compound	space group	case	method	remark	result	measured
CrFePd8Au2	Fmmm	-	DFT (PBEsol)	not the ground state	compression modulus 187 GPa	-
zinc blende SiGe	-	-	HSE06 hybrid DFT	-	calculated E_g^dir 2.633 eV	-
orthorhombic TaV₂	Cmcm	-	SG4	-	volume 15 Å³ per atom	TaV2 (Fd-3m): volume = 15.29 Å³/atom (diffraction)
In3P2As	Pmm2	-	PET-OMAD-S (machine-learned potential)	-	minimum optical phonon frequency ω_min at the Γ point (imaginary modes negative) 43.22 cm^-1; average κ_L at 300 K 26.54 W/m·K; average lattice thermal conductivity of the isotopically pure crystal at 300 K 26.62 W/m·K	-
CsKLuInCl6	R3	-	PET-MAD-S 1.6 (machine-learned potential)	-	compression modulus 16 GPa	-
tetragonal BaNi₂Sn₂O₇	I4/mmm	-	HSE06 hybrid DFT	not the ground state; without LO-TO splitting	maximum zone-center phonon frequency (no LO-TO splitting) 742 cm^-1	-
hexagonal SrCuAs	P6₃/mmc	-	DFT (PBEsol)	-	compression modulus 65 GPa	-
rhombohedral CsInCl₂	R3̄m	-	LAK	-	volume 38 Å³ per atom	-
ScZr2MgN	P4/mmm	on the lattice of ScZr2ZnN	DFT (PBEsol)	-	minimum optical phonon frequency ω_min at the Γ point (imaginary modes negative) 189.5 cm^-1	-
Cd3ZnTe4	P3m1	-	PET-OMat-S (machine-learned potential)	-	minimum optical phonon frequency ω_min at the Γ point (imaginary modes negative) 25.07 cm^-1; average κ_L at 300 K 3.299 W/m·K; κ_lat ⊥ c at 300 K 3.306 W/m·K; phonon thermal conductivity along the c-axis at 300 K 3.286 W/m·K; average lattice thermal conductivity of the isotopically pure crystal at 300 K 3.345 W/m·K	-
monoclinic MgBiS₂I	C2/m	-	r2SCAN meta-GGA	doubtful: differences from other cells or methods may come from unequal k-meshes, smearings or other settings	average ε_∞ 6.952	-
tetragonal RbNa₂BN₂	I4/mmm	-	MS1	-	m_e* 0.41 mₑ	-
orthorhombic InGaAlSb₃	Pmm2	-	DFT (PBEsol)	-	volume 31 Å³ per atom	-
monoclinic CaTlInBr₄	Cm	-	rVV10	doubtful: it includes the strain energy of another functional's geometry	E_form -1.6 eV per atom	-
Zr2Au3Ag	P4mm	-	DFT (PBEsol)	-	minimum optical phonon frequency ω_min at the Γ point (imaginary modes negative) 55.44 cm^-1	-
orthorhombic LiTlCl₂	Cmcm	-1.5% biaxial strain in the (010) plane	sX-LDA	-	calculated E_g^dir 4.116 eV	-
tetragonal Na₂KPS₄	I4̄2m	-	r2SCAN+SOC	-	calculated E_g^dir 2.968 eV	-
tetragonal RbAgSe	P4/nmm	-	DFT (PBEsol)	-	minimum optical phonon frequency ω_min at the Γ point (imaginary modes negative) 28.19 cm^-1	-
monoclinic Ba₄Cu₂Sb₃P	Cm	-	HSE06 hybrid DFT	-	E_form -0.9 eV per atom	-
BaPt2Zn4	I4/mmm	-	r2SCAN meta-GGA	-	E_form -0.4 eV per atom	-
hexagonal Zr₅Zn	P6̄2m	-	optB86b-vdW	-	volume 21 Å³ per atom	-
tetragonal Ca₃BN₃	P4/mmm	-	RPA@r2SCAN	-	E_form -1.2 eV per atom	-
Ga3As2Sb	Cm	-	r2SCAN meta-GGA	without LO-TO splitting	maximum zone-center phonon frequency (no LO-TO splitting) 260 cm^-1	-
Ni5Pt3Al2	Pm	-	EAM (force field)	-	volume 13 Å³ per atom	-